Simulation summary

Crystal & Symmetry & Functional & Remark & ΔHf [eV/atom] & measured \\
\hline
Hf2Ti2C3 & C2/m & PBEsol & - & -0.89 & - \\
CaSnI4 & C2/m & HSE06 & doubtful: it includes the strain energy of another functional's geometry & -1.24 & - \\
ordered YSi1.25Ge0.75 & C2 & SevenNet-l3i5 (machine-learned potential) & - & -0.53 & - \\
Ba3SrAu2O & P1 & MACE-MPA-0 (machine-learned potential) & - & -1.15 & - \\
MgSnB4 & P6/mmm & LDA & doubtful: it includes the strain energy of another functional's geometry & 0.25 & - \\
InScGe2O7 & C2 & r2SCAN & - & -2.33 & - \\
BeMgO2 & I-42d & HSE06 & - & -2.74 & - \\
Ti2FeCoSb2 & R3m & LDA & doubtful: it includes the strain energy of another functional's geometry & -0.59 & - \\
ScTaMoIr & F-43m & PBEsol & - & -0.44 & - \\
Zr4Cd & C2/m & PET-OMat-S (machine-learned potential) & - & -0.01 & - \\
Cu2MnCl4 & I-4 & SCAN & doubtful: it includes the strain energy of another functional's geometry & -0.94 & - \\
MnTe2 & Fd-3m & rev-vdW-DF2 & - & -0.18 & MnTe2 (Pa-3): formation enthalpy = -125 kJ/mol (at 298 K, from electromotive forces at 300–450 K) \\
Re3MoS4Te4 & R3m & PBEsol & - & -0.50 & - \\
Cu3Ag3Sn2Sb2 & Pm & HSE06 & - & 0.07 & - \\
SnPbGe2 & Pmc2_1 & PBEsol & - & 0.17 & - \\
NiCu2Sn4 & C2/m & PBEsol & - & -0.12 & - \\